Simulation summary

According to PBEsol, Ag3Zn8 (C2/m) has a N(E) within ~0.4 eV of EF of 0.240 states/eV per atom.
At the LDA level, tetragonal MgGeO2 (No. 107) shows a heat of formation of -2.02 eV/atom.
At the MACE-MPA-0 (machine-learned potential) level, rhombohedral aluminum sulfide Al3S2 (No. 166) shows an elastic tensor component C44 of 24.24 GPa and a Hill-averaged Poisson ratio of 0.195.
At the r²SCAN level, rhombohedral AlGa4N2As3 (No. 160) (pressurized to 5 GPa) shows a N(E) within ~0.2 eV of EF of 0.058 states/eV per atom.
According to PBEsol, orthorhombic barium nickel oxide BaNiO2 (No. 63) (remark: doubtful) has a hole effective mass (harmonic mean over directions) of 1.106 m_0.
At the r²SCAN level, monoclinic lanthanum molybdenum carbide La2Mo2C3 (No. 12) (remark: doubtful: the average over energy may be far from the value at the Fermi level itself, and can even change the other way) shows a N(E) within ~0.2 eV of EF of 0.387 states/eV per atom.
At the r²SCAN level, TiPtAg2 (P21/m) shows an avg. NN distance at the Ag site (12 neighbors) of 2.879 Å.
At the r²SCAN level, orthorhombic ordered Ge0.6Si0.4 (No. 74) shows a calculated minimum direct band gap of 0.654 eV.
According to HSE06, cubic TaNi intermetallic (No. 221) has a calculated bandgap energy of 0.00 eV.
According to PBEsol, monoclinic Sc5NbRu8In2 intermetallic (No. 10) has a lowest Γ-point phonon frequency excluding acoustic modes (imaginary reported as negative) of 96.61 cm-1.
According to r²SCAN, cubic perovskite BaRuO3 (Pm-3m) (at 12 GPa) has an a-axis lattice constant of 3.942 Å, a mass density of 7.763 g/cm³, an average nearest-neighbour interatomic distance of 2.134 Å and an avg. NN distance at the Ru site (6 neighbors) of 1.971 Å. Experimentally, BaRuO3 (Pm-3m) at ambient pressure has a = 4.006 Å (powder X-ray diffraction).
According to HSE06, orthorhombic CdSiAs2 (No. 38) has a N(E) within ~0.4 eV of EF of 0.175 states/eV per atom.